Relaxed structures from a DFT study of interstitial Zn in ZrSiO4 (I41/amd)

They can include metastable forms and reference structures, such as a clean host or a free molecule. Learned potentials proposed many of the starting structures, and made any amorphous part.

A periodic cell (O64Si16ZnZr16, charge -1, atomic moments summing to 0.8 μB), relaxed in r2SCAN with forces of up to 0.26 eV/Å left:
97
Lattice="6.6226 -6.6226 5.988 6.6226 6.6226 5.988 -6.6226 -6.6226 5.988" pbc="T T T"
O -1.362 -1.813 2.595
O 1.029 -1.909 2.676
Si -0.236 -1.908 3.716
Zr 3.343 1.634 3.746
Zn 1.564 -0.164 3.83
O 3.305 -2.87 4.177
O 4 -0.465 4.309
O -0.246 -0.622 4.736
O -0.114 -3.016 4.859
Zr 0.003 -5.053 5.248
Si 3.444 -1.65 5.252
O -2.086 -4.997 5.628
O 4.527 -4.995 5.643
O -4.532 -4.967 5.678
O 2.093 -4.974 5.656
O 4.581 1.749 5.698
O 2.143 1.759 5.678
O 2.112 -1.577 6.219
O 4.553 -1.81 6.425
Si -3.284 -4.964 6.725
Si 3.314 -4.973 6.726
Zr -0.013 -1.692 6.726
Zr 6.631 -1.674 6.725
Si 3.344 1.685 6.741
Zr 6.596 4.923 6.714
O 6.513 -3.753 7.048
O 6.628 2.826 7.125
O 0.01 -6.214 7.162
O 6.666 -6.209 7.221
O 0.036 -3.773 7.174
O 6.607 0.4 7.155
O -3.223 -6.173 7.789
O 3.32 -6.198 7.791
O 3.284 -3.763 7.81
O -3.226 -3.733 7.772
O 3.348 0.431 7.783
O 3.299 2.872 7.845
Zr 3.235 -8.284 8.202
Si 0.03 -4.994 8.236
Si 6.598 -4.892 8.187
Zr 3.32 -1.666 8.235
Si 6.623 1.622 8.217
Zr -3.282 -8.266 8.284
O -1.181 -8.361 8.592
O 1.211 -8.28 8.649
O -1.207 -1.657 8.646
O 1.226 -1.667 8.629
O 7.83 -1.658 8.635
O 5.397 -1.682 8.685
O 7.822 -4.541 9.168
O -1.168 -4.97 9.316
O 1.255 -5.01 9.297
O 5.396 -4.979 9.274
O 5.4 1.636 9.282
O 7.839 1.625 9.294
Si -0.013 -8.292 9.715
Zr 3.321 -4.98 9.743
Si 0.014 -1.665 9.714
Si 6.629 -1.679 9.727
Zr 3.313 1.645 9.724
Zr 9.934 1.654 9.704
O 3.292 -7.079 10.146
O 9.932 -2.851 10.118
O 3.28 -0.445 10.148
O 9.908 -0.424 10.138
O 3.293 -9.519 10.171
O 3.279 -2.88 10.166
O -0.017 -9.524 10.761
O 0.067 -7.091 10.807
O 0.031 -2.882 10.785
O 6.594 -2.857 10.83
O 0.005 -0.45 10.796
O 6.642 -0.451 10.785
Zr 0.001 -11.603 11.199
Si 3.3 -8.291 11.226
Zr 0.001 -4.992 11.209
Zr 6.639 -4.948 11.188
Si 3.285 -1.655 11.24
Si 9.917 -1.651 11.198
O 4.511 -4.997 11.639
O 2.08 -4.982 11.654
O 2.087 -8.309 12.301
O 4.516 -8.292 12.306
O 8.702 -1.655 12.28
O 2.072 -1.64 12.324
O 4.531 -1.636 12.268
O 11.141 -1.65 12.256
Si 3.307 -4.98 12.72
Zr 6.594 -1.705 12.709
O 6.652 -6.227 13.107
O 6.656 -3.775 13.153
O 3.305 -6.207 13.783
O 3.294 -3.772 13.801
Zr 3.31 -8.298 14.215
Si 6.636 -5.013 14.192
O 5.409 -5.013 15.263
O 7.846 -5.016 15.283

A periodic cell (O168Si42ZnZr42, charge -1, atomic moments summing to 0.8 μB), relaxed in r2SCAN:
253
Lattice="-13.2452 0 5.988 -6.6226 -13.2452 0 3.3113 3.3113 14.9701" pbc="T T T"
O -4.534 -8.287 0.316
Si -3.32 -4.98 0.744
O -6.757 -10.346 1.072
O -6.585 -12.802 1.239
O -9.953 -12.819 1.817
O -3.315 -6.196 1.817
O -3.349 -3.757 1.808
Si -6.652 -11.488 2.212
Si -6.63 -4.958 2.249
Zr -3.4 -1.665 2.216
O -1.372 -1.807 2.608
O -7.842 -8.274 2.673
O -5.412 -8.242 2.651
O -5.451 -1.666 2.665
O -5.424 -11.142 3.19
O -12.024 -11.592 3.317
O -7.854 -11.586 3.299
O -7.848 -4.955 3.322
O -5.41 -4.96 3.317
Si -6.617 -8.254 3.741
Zr -3.323 -4.974 3.739
Zr -9.93 -11.603 3.752
Zr -9.935 -4.963 3.763
Si -6.658 -1.657 3.751
O -9.933 -9.501 4.165
O -9.936 -7.061 4.173
O -3.315 -7.044 4.177
O -9.974 -2.869 4.195
O -3.344 -2.893 4.178
O -3.344 -0.454 4.159
O -0.244 -0.616 4.75
O -13.242 -9.504 4.81
O -6.647 -9.435 4.849
O -13.24 -7.064 4.809
O -6.621 -7.029 4.808
O -6.638 -2.878 4.816
O -6.63 -0.433 4.81
Zr -13.243 -11.598 5.235
Zr -6.606 -11.536 5.202
Si -9.935 -8.284 5.241
Zr -13.249 -4.981 5.24
Zr -6.628 -4.966 5.248
Si -3.335 -1.666 5.242
Si -9.967 -1.645 5.273
O -15.33 -11.575 5.63
O -8.733 -11.622 5.643
O -17.772 -11.571 5.692
O -11.162 -11.591 5.668
O -11.161 -4.975 5.672
O -8.724 -4.959 5.676
O -4.539 -4.972 5.67
O -2.098 -4.996 5.674
O -15.33 -8.264 6.3
O -11.156 -8.291 6.311
O -8.721 -8.273 6.319
O -4.525 -8.266 6.324
O -4.549 -1.657 6.316
O -2.119 -1.686 6.328
O -8.715 -1.64 6.297
O -11.18 -1.631 6.357
Si -16.521 -11.569 6.739
Si -9.93 -11.599 6.729
Zr -13.248 -8.296 6.732
Zr -6.623 -8.285 6.737
Si -3.32 -4.975 6.74
Zr -13.28 -1.68 6.733
Zr -6.638 -1.664 6.741
Si -9.944 -4.963 6.751
O -13.28 -3.793 7.13
O 0.029 0.411 7.118
O -13.237 -10.381 7.158
O -6.611 -10.368 7.179
O -13.241 -6.216 7.157
O -6.634 -6.196 7.168
O -6.615 -3.762 7.158
O -6.611 0.428 7.156
O -9.915 -10.377 7.802
O -16.471 -10.334 7.782
O -9.939 -6.195 7.811
O -3.317 -6.189 7.818
O -9.963 -3.76 7.834
O -3.316 -3.756 7.812
O -3.304 0.429 7.805
O -9.82 0.464 7.798
Si -13.219 -11.601 8.232
Zr -16.557 -8.291 8.242
Zr -9.931 -8.283 8.23
Zr -3.314 -8.277 8.244
Si -13.256 -4.997 8.227
Si -6.631 -4.975 8.237
Zr -3.315 -1.659 8.229
Si 0.017 1.625 8.204
Zr -9.895 -1.627 8.304
O -7.784 -1.717 8.618
O -1.205 -1.666 8.644
O -14.456 -8.29 8.655
O -12.019 -8.301 8.658
O -7.844 -8.28 8.661
O -5.399 -8.275 8.666
O -12.219 -1.898 8.673
O -5.377 -1.664 8.669
O -14.406 -11.592 9.328
O -11.987 -11.6 9.289
O -14.481 -4.996 9.293
O -12.043 -4.999 9.308
O -7.85 -4.971 9.31
O -5.41 -4.974 9.309
O -1.204 1.62 9.286
O 1.229 1.624 9.291
Zr -16.514 -11.59 9.745
Si -13.24 -8.315 9.726
Si -6.623 -8.283 9.729
Zr -9.948 -4.958 9.726
Zr -3.317 -4.967 9.728
Si -13.484 -1.899 9.714
Si -6.604 -1.663 9.735
Si 0.017 -1.668 9.715
Zr -3.298 1.648 9.722
Zn -11.693 -0.149 9.828
O -16.552 -9.463 10.136
O -9.925 -9.502 10.154
O -9.938 -7.059 10.155
O -3.307 -7.057 10.164
O -9.94 -2.862 10.173
O -3.298 -2.879 10.153
O -3.293 -0.44 10.156
O -9.277 -0.453 10.319
O -13.22 -9.521 10.809
O -6.621 -9.508 10.793
O -13.25 -7.1 10.804
O -6.627 -7.066 10.806
O -6.628 -2.885 10.806
O -6.541 -0.46 10.826
O 0.016 -0.451 10.789
O -13.367 -3.015 10.853
Si -16.557 -8.273 11.23
Si -9.935 -8.28 11.224
Si -3.311 -8.275 11.236
Zr -6.63 -4.97 11.229
Si -3.298 -1.66 11.225
Zr -6.613 1.631 11.223
Zr -0.001 1.644 11.206
Zr -13.254 -5.05 11.251
Si -9.791 -1.655 11.258
O -4.534 -4.958 11.644
O -2.092 -4.953 11.644
O -4.523 1.652 11.646
O -2.087 1.652 11.645
O -17.722 -11.453 11.681
O -15.273 -11.488 11.701
O -11.161 -4.98 11.652
O -8.721 -4.956 11.66
O 2.079 1.658 11.658
O -11.122 -1.573 12.222
O -15.335 -8.282 12.305
O -11.153 -8.28 12.3
O -8.716 -8.28 12.297
O -4.534 -8.276 12.303
O -4.509 -1.674 12.307
O -2.077 -1.659 12.293
O -8.68 -1.826 12.426
Si -16.515 -11.544 12.737
Zr -13.246 -8.317 12.731
Zr -6.627 -8.289 12.722
Si -9.944 -4.967 12.728
Si -3.313 -4.959 12.713
Zr -13.254 -1.689 12.717
Zr -6.598 -1.67 12.747
Zr 0.005 -1.665 12.715
Si -3.309 1.654 12.717
O -6.653 -10.378 13.128
O -0.017 0.426 13.134
O -13.216 -10.381 13.17
O -13.245 -6.218 13.163
O -6.624 -6.196 13.153
O -13.225 -3.772 13.174
O -6.603 -3.759 13.153
O -6.629 0.419 13.162
O -9.94 -10.372 13.79
O -9.932 -6.192 13.795
O -3.309 -6.184 13.767
O -9.982 -3.759 13.814
O -3.311 -3.744 13.794
O -9.895 0.446 13.781
O -3.316 0.433 13.788
O -16.528 -10.359 13.851
Zr -9.934 -8.28 14.218
Zr -3.312 -8.274 14.217
Si -13.242 -4.994 14.234
Si -6.622 -4.975 14.224
Zr -9.916 -1.653 14.232
Zr -3.305 -1.654 14.22
Si -6.626 1.639 14.23
Si -0.026 1.651 14.199
O -7.848 -8.282 14.643
O -5.415 -8.319 14.635
O -12.014 -1.666 14.621
O -1.224 -1.669 14.638
O -14.464 -8.291 14.654
O -12.022 -8.288 14.655
O -7.834 -1.652 14.69
O -5.396 -1.657 14.658
O -14.467 -4.986 15.297
O -12.027 -5.002 15.308
O -7.845 -4.966 15.291
O -5.407 -4.961 15.296
O -7.84 1.647 15.309
O -5.409 1.638 15.303
O -1.251 1.649 15.271
O 1.192 1.665 15.261
Si -13.244 -8.289 15.725
Si -6.628 -8.288 15.716
Zr -9.935 -4.971 15.721
Zr -3.313 -4.95 15.704
Si -6.609 -1.656 15.742
Zr -9.933 1.659 15.722
Zr -3.342 1.656 15.713
O -9.933 -9.502 16.142
O -9.927 -7.063 16.141
O -9.934 -2.876 16.148
O -3.321 -2.862 16.141
O -9.936 -0.435 16.145
O -3.317 -0.429 16.144
O -16.559 -9.497 16.162
O -13.247 -9.507 16.799
O -13.25 -7.069 16.796
O -6.619 -7.064 16.783
O -13.229 -2.887 16.776
O -6.608 -2.878 16.808
O -6.609 -0.436 16.815
Si -9.931 -8.282 17.213
Zr -13.245 -4.978 17.217
Zr -6.617 -4.972 17.219
Si -9.929 -1.655 17.217
Zr -6.642 1.653 17.24
O -11.151 -4.971 17.641
O -8.712 -4.97 17.638
O -8.731 1.656 17.648
O -4.564 1.658 17.653
O -15.338 -8.276 18.299
O -11.155 -8.282 18.276
O -11.15 -1.657 18.287
O -8.712 -1.654 18.29
Zr -13.242 -8.283 18.721
Si -9.93 -4.972 18.711
Si -9.949 1.66 18.72
O -13.246 -6.185 19.133
O -13.248 -3.752 19.13
O -6.661 2.878 19.153
O -9.945 0.437 19.789
O -9.945 2.877 19.797
Si -13.244 -4.968 20.209
O -12.035 -1.668 20.627

A periodic cell (O64Si16ZnZr16, charge +2), relaxed in r2SCAN:
97
Lattice="6.6226 -6.6226 5.988 6.6226 6.6226 5.988 -6.6226 -6.6226 5.988" pbc="T T T"
O -1.257 -1.737 2.643
O 1.184 -1.859 2.704
Zn 1.527 0.001 2.987
Si -0.109 -1.788 3.759
Zr 3.438 1.804 3.797
O 3.2 -0.416 4.143
O 3.366 -2.868 4.151
O 0.072 -0.423 4.65
O -0.106 -2.91 4.886
Si 3.285 -1.654 5.232
Zr -0.017 -4.999 5.257
O 2.091 1.678 5.629
O -2.111 -5.026 5.688
O 2.085 -4.95 5.663
O 4.533 -5.006 5.67
O -4.565 -4.937 5.684
O 4.53 1.678 5.676
O 2.058 -1.685 6.29
O 4.511 -1.595 6.286
Si -3.337 -4.968 6.741
Si 3.304 -4.964 6.737
Zr 6.605 -1.624 6.717
Si 3.286 1.66 6.739
Zr 6.583 4.914 6.704
Zr -0.011 -1.673 6.775
O 6.517 -3.712 7.088
O 6.608 2.862 7.149
O 0.005 -6.194 7.165
O -0.013 -3.749 7.189
O 6.624 0.44 7.166
O 6.695 -6.198 7.325
O -3.421 -6.206 7.829
O 3.303 -6.181 7.814
O -3.257 -3.754 7.823
O 3.312 -3.737 7.799
O 3.283 0.436 7.8
O 3.284 2.88 7.805
Zr -3.184 -8.427 8.177
Zr 3.283 -8.278 8.236
Si 0.017 -4.976 8.235
Si 6.512 -4.833 8.216
Zr 3.299 -1.652 8.232
Si 6.61 1.654 8.244
O 1.218 -8.277 8.646
O -1.203 -8.248 8.648
O 7.83 -1.685 8.649
O 5.387 -1.652 8.651
O -1.232 -1.63 8.668
O 1.204 -1.642 8.662
O -1.203 -4.998 9.314
O 1.218 -4.968 9.316
O 5.365 -4.885 9.331
O 7.806 -4.763 9.271
O 5.388 1.653 9.311
O 7.83 1.685 9.313
Si 0.018 -8.269 9.727
Zr 3.284 -4.966 9.726
Si 6.61 -1.653 9.718
Si -0.011 -1.64 9.74
Zr 9.919 1.64 9.745
Zr 3.299 1.652 9.73
O 3.304 -7.064 10.148
O 9.902 -0.414 10.148
O 3.312 -9.508 10.163
O 3.284 -2.879 10.157
O 9.955 -2.826 10.166
O 3.284 -0.435 10.162
O -0.013 -9.496 10.773
O 0.005 -7.051 10.797
O -0.024 -2.877 10.798
O 6.608 -2.862 10.813
O 0.002 -0.439 10.843
O 6.624 -0.439 10.796
Zr -0.011 -11.572 11.187
Si 3.305 -8.281 11.225
Zr 0.021 -4.975 11.242
Si 3.286 -1.659 11.223
Si 9.927 -1.604 11.236
Zr 6.583 -4.915 11.258
O 2.084 -4.977 11.655
O 4.525 -5.005 11.655
O 2.085 -8.295 12.299
O 4.533 -8.24 12.292
O 2.092 -1.678 12.334
O 4.531 -1.678 12.287
O 8.707 -1.645 12.295
O 11.148 -1.617 12.295
Si 3.304 -5.019 12.714
Zr 6.645 -1.648 12.707
O 6.624 -6.184 13.107
O 6.6 -3.746 13.152
O 3.279 -6.209 13.802
O 3.332 -3.797 13.785
Zr 3.296 -8.263 14.205
Si 6.612 -4.983 14.21
O 5.391 -4.992 15.282
O 7.827 -4.981 15.288

A periodic cell (O64Si16ZnZr16, charge +2), relaxed in HSE06:
97
Lattice="6.6226 -6.6226 5.988 6.6226 6.6226 5.988 -6.6226 -6.6226 5.988" pbc="T T T"
O -1.21 -1.707 2.649
O 1.235 -1.543 2.641
Si 0.001 -1.626 3.735
Zr 3.366 1.696 3.775
O 3.336 -0.442 4.128
O 3.336 -2.872 4.174
O 0.058 -2.849 4.793
O -0.028 -0.404 4.799
Zr 0.03 -4.948 5.221
Si 3.316 -1.632 5.243
O 4.513 -4.955 5.647
O -2.061 -4.863 5.59
O 2.098 1.656 5.617
O 2.098 -4.968 5.664
O 4.528 1.678 5.66
O -4.541 -5.039 5.828
O 2.096 -1.629 6.309
O 4.532 -1.629 6.314
Si 3.308 -4.954 6.747
Si -3.18 -4.855 6.72
Zr 0.003 -1.644 6.736
Zr 6.623 -1.628 6.74
Si 3.296 1.666 6.725
Zr 6.47 4.834 6.677
O -0.027 -6.171 7.148
O 6.541 -3.712 7.13
O 6.624 0.441 7.144
O 6.649 2.856 7.145
O 6.431 -6.145 7.189
O 0.003 -3.736 7.15
Zn -4.966 -6.494 7.477
O 3.338 -6.171 7.82
O -3.119 -6.144 7.78
O -3.229 -3.711 7.838
O 3.309 -3.736 7.818
O 3.299 0.457 7.808
O 3.288 2.883 7.801
Si 0.003 -4.954 8.222
Si 6.493 -4.856 8.248
Zr 3.308 -1.643 8.233
Si 6.631 1.638 8.229
Zr -3.159 -8.41 8.291
Zr 3.293 -8.263 8.251
O 1.238 -8.249 8.648
O 7.832 -1.648 8.646
O -1.168 -8.3 8.664
O 5.396 -1.656 8.662
O -1.22 -1.629 8.655
O 1.216 -1.629 8.66
O 7.853 -5.039 9.14
O -1.202 -4.955 9.321
O 1.214 -4.968 9.304
O 5.409 1.667 9.281
O 7.845 1.652 9.305
O 5.373 -4.863 9.378
Si 0.051 -8.272 9.739
Zr 3.281 -4.949 9.748
Si -0.004 -1.632 9.726
Si 6.62 -1.649 9.729
Zr 9.925 1.631 9.746
Zr 3.332 1.667 9.688
O 3.326 -7.056 10.149
O 3.274 -9.497 10.156
O 9.898 -2.866 10.154
O 3.255 -2.85 10.175
O 3.341 -0.404 10.169
O 9.923 -0.433 10.154
O 0.036 -9.489 10.803
O 0.011 -7.056 10.802
O -0.025 -2.873 10.794
O 6.66 -2.874 10.8
O -0.024 -0.441 10.84
O 6.608 -0.433 10.807
Zr -0.055 -11.549 11.193
Si 3.314 -8.272 11.227
Zr 0.01 -4.992 11.209
Si 3.312 -1.627 11.233
Si 9.883 -1.65 11.217
Zr 6.603 -4.956 11.269
O 2.089 -4.971 11.651
O 4.525 -4.956 11.675
O 2.102 -8.27 12.31
O 4.538 -8.278 12.293
O 4.521 -1.707 12.319
O 11.102 -1.677 12.293
O 8.696 -1.626 12.309
O 2.076 -1.544 12.325
Si 3.303 -4.984 12.726
Zr 6.64 -1.64 12.706
O 6.636 -6.166 13.149
O 6.646 -3.74 13.155
O 3.31 -6.182 13.812
O 3.285 -3.767 13.811
Zr 3.312 -8.251 14.215
Si 6.639 -4.956 14.231
O 7.836 -4.966 15.339
O 5.406 -4.944 15.296

A periodic cell (O64Si16ZnZr16, charge +1, net moment 1 μB), relaxed in HSE06 with forces of up to 0.15 eV/Å left:
97
Lattice="6.6226 -6.6226 5.988 6.6226 6.6226 5.988 -6.6226 -6.6226 5.988" pbc="T T T"
Zn 1.652 -0.01 2.293
O 1.115 -1.835 2.686
O -1.276 -1.689 2.654
Si -0.104 -1.723 3.766
Zr 3.427 1.736 3.788
O 3.37 -2.883 4.197
O 3.26 -0.403 4.156
O -0.003 -0.435 4.755
O -0.083 -2.893 4.866
Zr 0.012 -4.983 5.236
Si 3.298 -1.63 5.233
O -2.078 -4.902 5.615
O 2.1 1.677 5.63
O -4.534 -4.957 5.711
O 2.106 -4.955 5.657
O 4.551 -4.996 5.669
O 4.536 1.669 5.667
O 2.074 -1.66 6.304
O 4.518 -1.603 6.309
Si 3.322 -4.958 6.734
Si -3.255 -4.872 6.71
Zr -0.01 -1.664 6.749
Zr 6.612 -1.63 6.726
Si 3.296 1.661 6.733
Zr 6.551 4.856 6.689
O 0.003 -6.174 7.142
O 6.544 -3.719 7.114
O 6.607 2.835 7.13
O 6.631 -6.179 7.249
O 0.005 -3.745 7.174
O 6.638 0.429 7.159
O 3.323 -6.17 7.815
O -3.157 -6.086 7.795
O -3.275 -3.694 7.819
O 3.321 -3.738 7.805
O 3.291 0.446 7.805
O 3.3 2.876 7.805
Zr -3.157 -8.435 8.225
Zr 3.29 -8.271 8.233
Si 0.02 -4.969 8.226
Si 6.507 -4.851 8.23
Zr 3.302 -1.647 8.23
Si 6.623 1.637 8.237
O -1.114 -8.231 8.632
O 7.824 -1.674 8.647
O 1.265 -8.271 8.658
O 5.393 -1.664 8.657
O -1.222 -1.642 8.658
O 1.208 -1.641 8.657
O 7.829 -4.955 9.225
O -1.179 -4.957 9.332
O 1.226 -4.98 9.306
O 5.374 -4.892 9.345
O 5.399 1.646 9.289
O 7.829 1.658 9.321
Si 0.057 -8.271 9.73
Zr 3.286 -4.958 9.737
Si 6.612 -1.667 9.728
Si -0.007 -1.642 9.73
Zr 9.931 1.649 9.73
Zr 3.319 1.664 9.714
O 3.297 -9.495 10.154
O 3.311 -7.054 10.151
O 3.263 -2.865 10.151
O 9.932 -2.854 10.164
O 3.308 -0.422 10.157
O 9.913 -0.425 10.15
O 0.016 -9.494 10.79
O 0.028 -7.06 10.811
O -0.018 -2.88 10.796
O 6.646 -2.895 10.794
O 6.614 -0.451 10.805
O -0.017 -0.445 10.833
Zr 0 -11.574 11.186
Si 3.304 -8.273 11.225
Zr 0.027 -4.994 11.227
Si 3.284 -1.645 11.228
Si 9.91 -1.629 11.226
Zr 6.606 -4.965 11.264
O 2.092 -4.993 11.639
O 4.527 -4.991 11.658
O 2.085 -8.283 12.298
O 4.526 -8.258 12.297
O 4.54 -1.709 12.262
O 2.061 -1.618 12.307
O 8.704 -1.638 12.3
O 11.135 -1.649 12.287
Si 3.304 -5.028 12.718
Zr 6.629 -1.653 12.718
O 6.631 -6.181 13.13
O 6.627 -3.754 13.146
O 3.296 -6.235 13.792
O 3.272 -3.856 13.816
Zr 3.301 -8.258 14.216
Si 6.626 -4.972 14.218
O 5.409 -4.978 15.292
O 7.835 -4.973 15.306

A periodic cell (O64Si16ZnZr16), relaxed in HSE06 with forces of up to 0.13 eV/Å left:
97
Lattice="6.6226 -6.6226 5.988 6.6226 6.6226 5.988 -6.6226 -6.6226 5.988" pbc="T T T"
Zn 1.464 0.03 2.214
O -1.174 -1.651 2.668
O 1.204 -2.44 2.849
Si 0.032 -1.812 3.759
Zr 3.396 1.72 3.763
O 3.249 -0.422 4.139
O 3.433 -2.881 4.193
O 0.111 -0.482 4.736
O -0.167 -2.904 4.947
Si 3.317 -1.636 5.227
Zr -0.004 -4.988 5.252
O 4.499 -4.954 5.625
O -2.096 -4.93 5.62
O 2.094 1.678 5.618
O -4.548 -4.936 5.717
O 2.078 -4.945 5.666
O 4.514 1.647 5.651
O 2.097 -1.692 6.301
O 4.525 -1.568 6.311
Si 3.305 -4.955 6.726
Si -3.27 -4.881 6.718
Zr 0.001 -1.672 6.748
Zr 6.627 -1.575 6.704
Si 3.291 1.665 6.727
Zr 6.653 4.89 6.79
O 6.405 -5.982 7.136
O 6.52 -3.593 7.124
O 6.557 2.82 7.1
O -0.006 -6.177 7.157
O -0.001 -3.747 7.201
O 6.637 0.452 7.156
O 3.313 -6.166 7.81
O -3.18 -6.093 7.8
O -3.264 -3.691 7.817
O 3.329 -3.738 7.794
O 3.283 0.454 7.807
O 3.304 2.881 7.8
Zr -3.345 -8.387 8.229
Zr 3.33 -8.266 8.23
Si 0.008 -4.973 8.241
Si 6.446 -4.75 8.208
Zr 3.318 -1.646 8.223
Si 6.63 1.661 8.243
O 1.233 -8.264 8.641
O -1.203 -8.248 8.626
O -1.202 -1.618 8.673
O 1.229 -1.635 8.657
O 5.405 -1.62 8.664
O 7.848 -1.64 8.661
O 7.792 -4.879 9.182
O -1.198 -4.959 9.334
O 1.223 -4.979 9.309
O 7.826 1.547 9.335
O 5.399 1.672 9.297
O 5.355 -4.857 9.365
Si 0.004 -8.26 9.703
Zr 3.278 -4.963 9.733
Si 6.628 -1.654 9.732
Si 0.022 -1.631 9.749
Zr 3.31 1.658 9.72
Zr 9.92 1.66 9.734
O 3.324 -9.489 10.149
O 3.327 -7.057 10.139
O 3.339 -2.878 10.111
O 9.958 -2.855 10.171
O 3.303 -0.436 10.171
O 9.946 -0.426 10.165
O -0.002 -9.476 10.771
O 0.009 -7.04 10.783
O 0.012 -2.885 10.777
O 6.649 -2.893 10.791
O 6.604 -0.459 10.83
O 0.046 -0.431 10.847
Zr -0.035 -11.555 11.193
Si 3.323 -8.267 11.225
Zr 0.01 -4.954 11.232
Zr 6.611 -4.984 11.234
Si 3.331 -1.687 11.213
Si 9.95 -1.633 11.248
O 2.103 -4.973 11.646
O 4.535 -5.008 11.66
O 2.097 -8.269 12.288
O 4.526 -8.225 12.315
O 2.116 -1.82 12.268
O 4.544 -1.695 12.287
O 8.723 -1.643 12.306
O 11.158 -1.636 12.326
Si 3.315 -5.006 12.723
Zr 6.619 -1.66 12.725
O 6.641 -6.184 13.113
O 6.624 -3.765 13.133
O 3.293 -6.209 13.801
O 3.338 -3.818 13.817
Zr 3.318 -8.245 14.232
Si 6.63 -4.98 14.211
O 5.413 -5.003 15.284
O 7.843 -4.964 15.293

A periodic cell (O64Si16ZnZr16, charge -1, net moment 1 μB), relaxed in HSE06 with forces of up to 0.13 eV/Å left:
97
Lattice="6.6226 -6.6226 5.988 6.6226 6.6226 5.988 -6.6226 -6.6226 5.988" pbc="T T T"
O 1.255 -1.754 2.634
O -1.186 -1.68 2.713
Zr 3.311 1.623 3.722
Si 0.106 -1.828 3.753
O 3.305 -2.915 4.142
O 3.302 -0.482 4.125
O 0.05 -3.03 4.797
O 0.048 -0.588 4.815
Zr -0.007 -5.143 5.174
Si 3.303 -1.691 5.207
O -4.504 -4.964 5.64
O -2.078 -4.98 5.634
O 2.084 -5.032 5.636
O 4.512 -5.009 5.638
O 2.127 1.59 5.643
O 4.555 1.627 5.656
O 2.099 -1.687 6.292
O 4.527 -1.67 6.261
Si -3.293 -4.986 6.715
Si 3.3 -5.005 6.716
Zr 0.005 -1.707 6.74
Zr 6.613 -1.67 6.724
Si 3.331 1.631 6.712
Zr 6.66 4.999 6.7
O -0.023 -6.219 7.112
O 6.674 -6.154 7.135
O 6.632 -3.777 7.051
O 6.669 0.445 7.093
O -0.007 -3.786 7.155
O 6.621 2.883 7.158
O -3.276 -6.217 7.771
O 3.305 -6.225 7.787
O -3.28 -3.773 7.794
O 3.301 -3.757 7.764
O 3.304 0.433 7.793
O 3.309 2.863 7.77
Zr -3.277 -8.309 8.202
Zr 3.248 -8.329 8.202
Si -0.044 -5.008 8.202
Zr 3.345 -1.632 8.191
Si 6.635 1.631 8.195
Si 6.569 -4.84 8.329
O 1.213 -8.294 8.65
O 7.802 -1.813 8.621
O -1.228 -1.688 8.649
O 1.213 -1.663 8.626
O 5.389 -1.474 8.552
O -1.224 -8.284 8.654
O 1.141 -5.059 9.294
O -1.249 -5.008 9.286
O 7.934 -4.968 9.269
O 5.408 1.624 9.259
O 7.851 1.573 9.27
Zn 5.182 -6.411 9.367
O 5.853 -3.665 9.396
Si -0.011 -8.302 9.723
Zr 3.184 -4.794 9.731
Si 6.533 -1.996 9.683
Si 0.003 -1.681 9.706
Zr 3.307 1.647 9.711
Zr 9.949 1.616 9.706
O 3.294 -9.527 10.127
O 3.338 -7.112 10.14
O 3.289 -2.744 10.1
O 9.923 -0.476 10.122
O 9.955 -2.899 10.169
O 3.316 -0.37 10.159
O 6.512 -0.603 10.73
O -0.007 -9.524 10.77
O 0.003 -7.086 10.791
O 0.027 -2.896 10.784
O 0.017 -0.473 10.793
O 7.068 -2.831 11.057
Zr 0.013 -11.614 11.248
Si 3.312 -8.328 11.222
Zr 0.003 -4.987 11.21
Zr 6.692 -4.851 11.178
Si 9.962 -1.668 11.225
Si 3.325 -1.587 11.215
O 4.562 -4.958 11.591
O 2.1 -4.938 11.662
O 2.098 -8.301 12.289
O 4.538 -8.34 12.279
O 4.543 -1.701 12.279
O 11.189 -1.669 12.296
O 2.115 -1.633 12.29
O 8.789 -1.584 12.35
Si 3.358 -4.992 12.691
Zr 6.655 -1.678 12.709
O 6.625 -6.219 13.117
O 6.591 -3.768 13.204
O 3.339 -6.225 13.753
O 3.355 -3.786 13.784
Zr 3.273 -8.32 14.216
Si 6.616 -5.027 14.215
O 5.404 -5.047 15.298
O 7.845 -5.004 15.281
